Simulation summary

Calculations on BiAgMg (space group #216) (in the unit cell of MgAgSb) with GGA-PBEsol yield an electronic DOS in a window of about ±0.2 eV centered on the Fermi energy of 0.190 states/eV per atom and an average band velocity magnitude at E_F of 8.595 10⁵ m/s.

Calculations on lanthanum yttriate (LaYO3) (space group #156) (at 6 GPa) with GGA-PBE yield an average volume per atom of 14.7 Å^3/atom.

Calculations on bct elemental tin (space group #139) with GGA-PBEsol yield a volumetric mass density of 7.505 g/cc, a mean nearest-neighbour distance of 3.258 Å, a cell parameter a of 3.576 Å, a length of lattice vector c of 4.106 Å and a mean distance between the tin site and the 12 closest atoms of 3.364 Å. Experimentally, Sn (I4/mmm) has a = 3.182, c = 5.831 Å (diffraction). Experimentally, Sn (white tin (tetragonal), I41/amd) has a density of 7.31 g/cm³.

Calculations on AlCuAgTa (space group #99) with SevenNet-0 (machine-learned potential) (remark: doubtful: it relaxed to a cell whose proportions differ from the given one's by over 8%) yield a C44 of 83.13 GPa, a Poisson's ratio (Voigt–Reuss–Hill average) of 0.387, an isotropic aggregate V_P of 4.457 km/s, a polycrystalline shear wave velocity of 1.911 km/s and a Θ_D (elastic) of 261.2 K.

Calculations on half-Heusler TaCoSn (space group F-43m) with PET-OMat-S (machine-learned potential) yield an isotropic aggregate V_P of 4.916 km/s, a polycrystalline shear wave velocity of 2.651 km/s and a Θ_D (elastic) of 338.3 K.

With GGA-PBEsol, we obtain for AuScGe (space group #186) (biaxial ε_∥ = +1%, (0001) plane) an energy relative to the unstrained structure of 3.071 meV/atom and a half-trace of the in-plane stress tensor (compression negative) of 2.656 GPa.

With r²SCAN+SOC, we obtain for ZrMo2CN2 (space group #156) an electronic DOS in a window of about ±0.2 eV centered on the Fermi energy of 0.482 states/eV per atom.

With r²SCAN, we obtain for TaMoN (space group P4/nmm) (remark: doubtful: it includes the strain energy of another functional's geometry) a formation energy per atom of -0.88 eV atom⁻¹.

With GGA-PBE, we obtain for Ga2Y (space group #191) (at 1 GPa) an electronic DOS in a window of about ±0.2 eV centered on the Fermi energy of 0.436 states/eV per atom and an average band velocity magnitude at E_F of 6.218 10⁵ m/s.

With DFT-LDA, we obtain for zincblende zinc(II) sulfide (space group #216) ([001], [110] shear strain component = +4.5%) an energy relative to the unstrained structure of 6.101 meV/atom and a shearing stress of 2.325 GPa.

Calculations on NbWCN (space group P3m1) with r²SCAN yield an average volume per atom of 10.7 Å^3/atom.

Calculations on ZrHfCAs (space group #156) with RPBE yield a formation energy per atom of -0.81 eV atom⁻¹.

With GGA-PBEsol, we obtain for calcium difluoride (CaF2) (space group #225) (at 8 GPa) a bulk modulus B_0 of 122 GPa. Experiment gives CaF2 (Fm-3m) at ambient pressure a bulk modulus of 82.71 GPa (single crystal).

Calculations on CdCS3 (space group #167) with GGA-PBE yield a modulus of rigidity (Hill average) of 15.75 GPa, a Young's modulus (Voigt–Reuss–Hill average) of 42.42 GPa, a C11 of 87.03 GPa, a C12 of 43.80 GPa and a C13 of 32.56 GPa.

With r²SCAN, we obtain for SiGe (space group P-6m2) (-3.6% biaxial strain in the (10-10) plane) a length of lattice vector c of 6.218 Å, a volumetric mass density of 4.153 g/cc, a mean nearest-neighbour distance of 2.327 Å, a minimum first-shell distance around Si of 2.305 Å, a longest center-to-vertex distance in the Si coordination polyhedron of 2.379 Å and a strain perpendicular to the (10-10) plane of 1.705 %.

With PET-OMAD-S (machine-learned potential), we obtain for rutile germanium oxide (biaxial ε_∥ = -0.5%, (001) plane) an average volume per atom of 9.4 Å^3/atom. When unstrained GeO2 (P42/mnm) is measured, the volume is 9.20 Å³/atom (diffraction).

Calculations on cubic BaF2 (space group Fm-3m) (-2% biaxial strain in the (111) plane) with GGA-PBEsol yield an average volume per atom of 19.1 Å^3/atom. In the lab, unstrained BaF2 (Fm-3m) shows a volume of 19.86 Å³/atom (diffraction).

With r²SCAN, we obtain for calcium subnitride (Ca2N) (space group #166) an electronic DOS in a window of about ±0.2 eV centered on the Fermi energy of 0.268 states/eV per atom and an average band velocity magnitude at E_F of 5.123 10⁵ m/s.

Calculations on A15 Nb3Ga (space group Pm-3n) with r²SCAN+SOC yield an average volume per atom of 17.2 Å^3/atom. In the lab, Nb3Ga (Pm-3n) shows a volume of 17.21 Å³/atom (diffraction).

With WC, we obtain for inverse perovskite Sr3NSb (at 3 GPa) (remark: doubtful: the gap is so narrow that the bands may be crossed or inverted) a computed minimum vertical band gap of 0.070 eV. In experiments on Sr3NSb (Pm-3m) at ambient pressure, the band gap is 1.15 eV (powder, diffuse reflectance).

With PBE+D3(BJ), we obtain for AlNaSi (space group #129) (biaxial ε_∥ = -1%, (001) plane) an electronic DOS in a window of about ±0.2 eV centered on the Fermi energy of 0.148 states/eV per atom, an energy relative to the unstrained structure of 1.606 meV/atom and a half-trace of the in-plane stress tensor (compression negative) of -1.227 GPa.

Calculations on rhombohedral KNbO3 (space group R3m) (-2.25% biaxial strain in the (0001) plane) with GGA-PBEsol (remark: doubtful) yield a m_h* (harmonic average over directions) of 1.430 m_e.

Calculations on TiHfCN (space group #123) (in the unit cell of HfZrCN) with DFT-LDA yield an electronic DOS in a window of about ±0.2 eV centered on the Fermi energy of 0.328 states/eV per atom and an average band velocity magnitude at E_F of 6.146 10⁵ m/s.

Calculations on aluminium nitride (AlN) (biaxial ε_∥ = +3%, (0001) plane) with GGA-PBEsol yield a conduction-band effective mass of 0.28 m_e.

Calculations on WZrN (space group #129) with GGA-PBE yield a formation energy per atom of -0.17 eV atom⁻¹.

Calculations on Cd4CaSrP4 (space group #12) with GGA-PBEsol yield a formation energy per atom of -0.59 eV atom⁻¹.

Calculations on scandium monoselenide (ScSe) (space group #225) (in the unit cell of ScS) with GGA-PBEsol yield a C44 of 25.48 GPa, a direction-averaged Drude plasma frequency of 6.818 eV, a ρ_0λ averaged over transport directions of 8.712 10⁻¹⁶ Ω m² and a Poisson's ratio (Voigt–Reuss–Hill average) of 0.326.

With GGA-PBEsol, we obtain for AlB2N3 (space group #119) (+1% equibiaxial strain in (100), other strain components zero) an energy relative to the unstrained structure of 3.517 meV/atom and a half-trace of the in-plane stress tensor (compression negative) of 7.754 GPa.

Calculations on rhombohedral aluminum trifluoride (biaxial ε_∥ = -1.5%, (0001) plane) with PBE0@PBE yield a computed minimum vertical band gap of 11.19 eV. Experimentally, unstrained AlF3 (R-3c) has a band gap of 11.0 eV (approximate value).

With PET-OMAD-S (machine-learned potential), we obtain for Al2HgTe4 (space group #82) (remark: without LO-TO splitting) a highest phonon wavenumber at q = 0 (without LO–TO splitting) of 331 cm⁻¹.

With GGA-PBEsol, we obtain for RhAl5Sc2 (space group #139) a bulk modulus B_0 of 110 GPa.

Calculations on fluorite-type Ga2Pt (space group #225) (biaxial ε_∥ = -3%, (110) plane) with PET-MAD-S 1.6 (machine-learned potential) yield an average volume per atom of 17.2 Å^3/atom. Experiment gives unstrained Ga2Pt (Fm-3m) a volume of 17.21 Å³/atom (diffraction).